Simulation summary

IrRh$_{2}$W (Cmcm, no. 63) by r²SCAN → calculated band gap including spin-orbit coupling 0.00 eV
Nd10Au3As8O10 (I4/m) by r²SCAN (remark: 4f levels left out) → calculated band gap including spin-orbit coupling 0.00 eV
AuIrLa$_{2}$ (R$\bar{3}$m, no. 166) by r²SCAN → calculated band gap including spin-orbit coupling 0.00 eV
LaAu2ZnGa2 (P-3m1) by r²SCAN → calculated band gap including spin-orbit coupling 0.00 eV
Li5SnAs3 (C2/c) by HSE → calculated band gap including spin-orbit coupling 0.00 eV
aluminum oxide (Al$_{2}$O$_{3}$) (C2/c, no. 15) by HSE → calculated band gap including spin-orbit coupling 6.30 eV [experiment: Al2O3 (sapphire, R-3c): band gap = 9.0 eV (300 K)]
HfGe (Pnma) by HSE → calculated band gap including spin-orbit coupling 0.00 eV [experiment: band gap = 0 eV (metallic, no gap)]
NiZr$_{3}$Y$_{3}$Te$_{2}$ (P$\bar{6}$2m, no. 189) by r²SCAN → calculated band gap including spin-orbit coupling 0.00 eV
IrCo$_{5}$Ti$_{6}$ (Immm, no. 71) by r²SCAN → calculated band gap including spin-orbit coupling 0.00 eV
InPuOTe2 (P4/nmm) by r²SCAN+rVV10 → calculated band gap including spin-orbit coupling 0.00 eV
Y2SnSe (R-3m) by HSE → calculated band gap including spin-orbit coupling 0.00 eV
Zn$_{3}$Au$_{13}$ (P4mm, no. 99) by r²SCAN → calculated band gap including spin-orbit coupling 0.00 eV